Calculated properties

CdPbS₂ (P3m1), on the lattice of PbCdSe2
functional: PBEsol
calculated minimum direct energy gap: 1.527 eV

Ba2IrPtIn4 (Amm2), +1% uniaxial strain along [010]
functional: PBEsol
V/N: 25.4 Å^3/atom

Al₄As₅Ga₂P (P3m1)
functional: PET-OMat-S (machine-learned potential)
formation energy per atom: -0.44 eV/atom

BaCaSe₃Zn (P1), P1 order with 61% unlike pairs
functional: HSE06
calculated bandgap energy: 2.87 eV

HfV2NiSi2 (R-3m)
functional: SevenNet-l3i5 (machine-learned potential)
remark: doubtful: it relaxed to a cell whose proportions differ from the given one's by over 8%
V/N: 16.0 Å^3/atom

Co₄Pd₃ (C2/m), no spin
functional: BEEF-vdW
density of states within about 0.2 eV of the Fermi energy: 2.679 states/eV per atom

Al₂CoCu₂Nb (Pmma)
functional: HSE06
V/N: 13.1 Å^3/atom

AlFe₂Mn (F4̄3m)
functional: r2SCAN
remark: not the ground state
compression modulus: 153 GPa

Co₄CuPt₅ (P4/mmm), +3% biaxial strain in the (001) plane, other dimensions held
functional: HSE06
total magnetic moment per atom: 1.05 μ_B/atom

Cl₆CsMnY (P3̄1m)
functional: PET-OMat-S (machine-learned potential)
maximum zone-centre phonon frequency ω_max of the modelled cell: 292.3 cm-1
energy difference ΔE with respect to the P312 ordered configuration: 72.93 meV atom⁻¹

AsInMn₂Pd₄ (R3̄m)
functional: HSE06
density of states within about 0.2 eV of the Fermi energy: 0.277 states/eV per atom
spin polarisation in the vicinity of the Fermi level: -19.20 %
largest single-site spin moment (m_max): 4.479 Bohr magnetons

arsenopyrite-type iridium dinitride, -1.5% biaxial strain in the (100) plane
functional: PBEsol
V/N: 8.9 Å^3/atom

MnRu₃ (Pmmn), -1.2% biaxial strain in the (001) plane
functional: PET-OMat-S (machine-learned potential)
strain energy: 6.741 meV atom⁻¹
mean in-plane stress (negative in compression): -7.082 GPa

N₂PbZr (I4̄2d)
functional: r2SCAN
crystallographic density D_x: 7.276 g/cm3
average nearest-neighbor distance: 2.204 Å
a-axis lattice constant: 5.554 Å
c lattice constant: 9.659 Å
Pb-site bond length averaged over the 4 nearest neighbours: 2.583 Å

AlCo₇ (Fm3̄m), +2.25% biaxial strain in the (001) plane, other dimensions held
functional: PET-OMat-S (machine-learned potential)
strain energy: 12.15 meV atom⁻¹
mean in-plane stress (negative in compression): 7.627 GPa

Te2SbAsCl2 (Cm)
functional: r2SCAN+D3(BJ)
directional harmonic mean hole mass ⟨1/m_h*⟩⁻¹: 0.717 m_e
polycrystalline shear modulus in the Voigt-Reuss-Hill approximation: 14.59 GPa
E_VRH: 36.31 GPa
polycrystalline Poisson's ratio ν (Hill average): 0.244

O₂Rb₅RhSe (P4/mmm)
functional: LDA
V/N: 29.7 Å^3/atom

Hg₂STe₂Zn (I4̄m2)
functional: HSE12
calculated minimum direct energy gap: 0.907 eV

Zn2GaIn (Pmma)
functional: HSE06
density of states within about 0.2 eV of the Fermi energy: 0.310 states/eV per atom

GdLaO₃ (P6₃/mmc)
functional: MACE-MPA-0 (machine-learned potential)
V/N: 17.6 Å^3/atom

iridium monoboride (IrB) (Cmcm), +3% biaxial strain in the (010) plane
functional: HSEsol
V/N: 11.4 Å^3/atom

Cr₂RhTa₃ (P4/mmm)
functional: r2SCAN
density of states within about 0.2 eV of the Fermi energy: 0.617 states/eV per atom

calcium nitride chloride (Ca₂NCl) (R3̄m), +1.5% shear strain between [1-100] and [11-20]
functional: LDA
calculated bandgap energy: 2.21 eV

Al (P6/mmm)
functional: PET-OMat-S (machine-learned potential)
V/N: 17.1 Å^3/atom
measured: Al (Fm-3m): volume = 16.41 Å³/atom (diffraction)

Se₆Sn₂V (P3̄1m)
functional: rVV10
remark: not the ground state; doubtful
density of states within about 0.2 eV of the Fermi energy: 0.604 states/eV per atom
polycrystalline shear modulus in the Voigt-Reuss-Hill approximation: 15.13 GPa
E_VRH: 40.11 GPa
elastic tensor component C11: 88.10 GPa
elastic tensor component C12: 30.26 GPa
elastic tensor component C13: 23.84 GPa

AsFe₂Ni₉ (P4/mmm), at 5 GPa
functional: LDA+SOC
density of states within about 0.4 eV of the Fermi energy: 0.989 states/eV per atom
largest single-site spin moment (m_max): 2.723 Bohr magnetons
maximum magnitude of the site-projected orbital moment: 0.056 Bohr magnetons

GeO₈Sn₃ (Immm)
functional: PBEsol
V/N: 11.5 Å^3/atom

IrO₄Ti (Cmmm)
functional: r2SCAN
crystallographic density D_x: 7.941 g/cm3
average nearest-neighbor distance: 1.972 Å

F₂O₃Sr₂Ti (P4/nmm)
functional: HSE06
a-axis lattice constant: 3.776 Å
c lattice constant: 15.81 Å
crystallographic density D_x: 4.552 g/cm3
average nearest-neighbor distance: 2.155 Å
measured: a = 3.804, c = 15.51 Å (X-ray and neutron powder diffraction)

ZrTe2 (P63mc), +2.4% uniaxial strain along [11-20]
functional: r2SCAN+D3(BJ)
remark: doubtful: the cell may not be fully relaxed
shortest Zr–X distance (X in the first shell): 2.893 Å
longest Zr bond length in the first coordination shell: 2.920 Å

C₂Cr₄Ni₉Tb₃ (P6/mmm)
functional: PBE
a-axis lattice constant: 5.081 Å
c lattice constant: 10.92 Å

Ag₃Cu₄Ru (P2/m)
functional: PBEsol
compression modulus: 161 GPa